Simulation summary

We ran DFT-PBEsol on CaMg$_2$NiSe$_4$ (Fmmm) (remark: doubtful: it relaxed to a cell whose proportions differ from the given one's by over 8%) and found that its maximum local spin moment is 0.784 Bohr magnetons.
When Ba$_3$HfMn$_2$O$_9$ (P-3m1) (+4.5% [0001]/[11-20] shear strain) is calculated with DFT-PBEsol, the maximum local spin moment is 2.539 Bohr magnetons, the strain energy per atom is 8.515 meV per atom and the shear stress is 4.913 GPa.
When C$_{10}$H$_{14}$FeN$_4$O$_{12}$ (P-1) (2 GPa) is calculated with TASK, the maximum local spin moment is 3.885 Bohr magnetons.
We ran HSE12s on NaAc$_2$RuSe$_6$ (Fm-3m) (remark: not the ground state) and found that its maximum local spin moment is 1.944 Bohr magnetons.
We ran AM05+U on RbFeO$_6$I (P312) (20 GPa) and found that its maximum local spin moment is 3.791 Bohr magnetons.
We ran DFT-r2SCAN on LiLuNiSi (F-43m) (same cell size and shape as LiScNiSi) and found that its maximum local spin moment is 0.000 Bohr magnetons, its Poisson's ratio (Voigt–Reuss–Hill average) is 0.260, its aggregate compressional wave velocity V$_P$ is 5.584 km s⁻¹, its isotropic aggregate V$_S$ is 3.178 km s⁻¹ and its Debye temperature derived from elastic moduli is 446.3 K.
We ran PBEsol+SOC on MnAt$_2$ (C2/m) and found that its maximum local spin moment is 4.271 Bohr magnetons and its maximum on-site orbital magnetic moment (absolute value) is 0.077 Bohr magnetons.
We ran DFT-PBEsol on Ce$_2$CuAuO$_2$S$_2$ (P2$_1$/m) (same cell size and shape as Ce$_2$CuAgO$_2$S$_2$) and found that its maximum local spin moment is 0.610 Bohr magnetons.
When nickel tungstate (NiWO$_4$) (P2/c) (8 GPa) is calculated with PBEsol+U, the maximum local spin moment is 1.720 Bohr magnetons. Experimentally, NiWO4 (P2/c) at ambient pressure has an ordered moment of 2.25 μB (single crystal, for Ni, single-crystal neutron diffraction).
We ran GAM on PbFCl-type gadolinium oxychloride (uniaxial [001] strain of +1.5%) and found that its maximum local spin moment is 6.740 Bohr magnetons, its strain energy per atom is 0.106 meV per atom and its axial stress under uniaxial loading (tensile positive) is 0.402 GPa.
When hexagonal cesium vanadium trichloride is calculated with DFT-PBEsol, the maximum local spin moment is 1.727 Bohr magnetons. Experimentally, it has an ordered moment of 1.9 μB (CsNiCl3 type, single crystal, for V, extrapolated to 0 K).
When Mn$_3$TeO$_8$ (P2) is calculated with DFT-PBEsol, the maximum local spin moment is 2.894 Bohr magnetons.
We ran WC on MgCrF$_5$ (C2/c) (magnetic moments in a 90° spiral) and found that its maximum local spin moment is 2.316 Bohr magnetons and its magnetic energy difference ΔE vs. the FM-start calculation is 1.495 meV per Cr atom.
When Y$_3$Cr$_5$O$_{12}$ (Ia-3d) is calculated with DFT-HSE06, the maximum local spin moment is 2.904 Bohr magnetons.
We ran DFT-r2SCAN on HgMn$_2$GeO$_6$ (R3) and found that its maximum local spin moment is 4.459 Bohr magnetons.
We ran DFT-HSE06 on Sc$_4$CoCu$_3$ (P4/mmm) ((001) in-plane biaxial strain of -2.4%) (remark: doubtful) and found that its maximum local spin moment is 1.477 Bohr magnetons.
We ran DFT-PBEsol on KNiGaF$_6$ (P312) and found that its maximum local spin moment is 1.693 Bohr magnetons and its median optical excitation energy is 12.99 eV.
When Sr$_2$MnO$_3$ (C2/c) ((001) in-plane biaxial strain of -2%) is calculated with DFT-r2SCAN (remark: not the ground state), the maximum local spin moment is 4.257 Bohr magnetons, the strain energy per atom is 6.235 meV per atom and the average in-plane stress (tensile positive) is -3.072 GPa.
We ran DFT-HSE06 on Ni$_2$VPO$_7$ (Cm) (magnetic moments in a 120° spiral) and found that its maximum local spin moment is 1.738 Bohr magnetons and its energy relative to the FM-initialized state is 0.037 meV per Ni atom.
When MgVO$_3$ (Cmcm) ((100) in-plane biaxial strain of +2.4%) is calculated with CAM-B3LYP, the maximum local spin moment is 1.012 Bohr magnetons.
We ran DFT-HSE06 on ordered MoTaS$_{2.5}$Te$_{1.5}$ (P3m1) and found that its maximum local spin moment is 0.445 Bohr magnetons.
We ran DFT-r2SCAN on V3InO7 (P21/m) and found that its maximum local spin moment is 1.770 Bohr magnetons.
We ran HSEsol on Sr$_3$Fe$_2$O$_4$I$_2$ (I4/mmm) and found that its maximum local spin moment is 3.690 Bohr magnetons.
When GdAgO$_2$ (P6$_3$/mmc) is calculated with r2SCANh, the maximum local spin moment is 6.771 Bohr magnetons.